Computed values

Cl₄Co₃O₅Si₂ (P31m) was studied in r2SCAN+U+rVV10, where its computed energy gap equals 2.50 eV.
In the lab, MgSiO3 (Pbcn) shows a volume of 11.19 Å³/atom (diffraction). protoenstatite (magnesium metasilicate) was studied in r2SCAN, where its cell volume per atom equals 10.7 Å3/atom.
Al₄As₂CaCo (R3̄m) (spin-orbit: if heavy) was studied in phonons alone in r2SCAN, at 300 K, where its electron-phonon resistivity ρ_e-ph at T = 300 K equals 25.92 μΩ-cm and its electron MFP at 300 K (r²SCAN, incl. SOC correction if any) equals 18.0 nm.
Al₃C₄Hf₂ (P6₃/mmc) was studied in r2SCAN, where its polarization contrast in reflectance at 555 nm equals 12 points.
Au₂Zn₃ (Cmcm) (wavelength: 633, thickness: 10) was studied in r2SCAN+rVV10, where its b* equals 4, its C* equals 6, its flat-surface solar absorptance equals 23 %, its daylight transmittance at a film thickness of 10 nm equals 26 %, its hyperbolic bandwidth equals 0.00 eV and its polarization contrast in reflectance at 633 nm equals 8 points.
CdSb2 (I4122) (temperature: 600, bands: hse06, carriers: holes, doping: 19) was studied in r2SCAN's bands fitted to HSE06's (with spin-orbit coupling), where its E_g of the adopted band structure in HSE06 with spin-orbit interaction equals 0.34 eV.
C₃LaSc₃ (R3c) was studied in r2SCAN, on the structure from HSEsol, where its high-frequency dielectric constant calculated with r2SCAN equals 17.76.
Within r2SCAN, CaN₄Zr₃ (Pm3̄m) is found to have an optical transmission window width above the lowest-energy plasmon of 0.30 eV, a hyperbolic bandwidth of 0.00 eV, a C* of 55, a color coordinate L* of 60, a CIELAB a* of 53 and a b* of 15.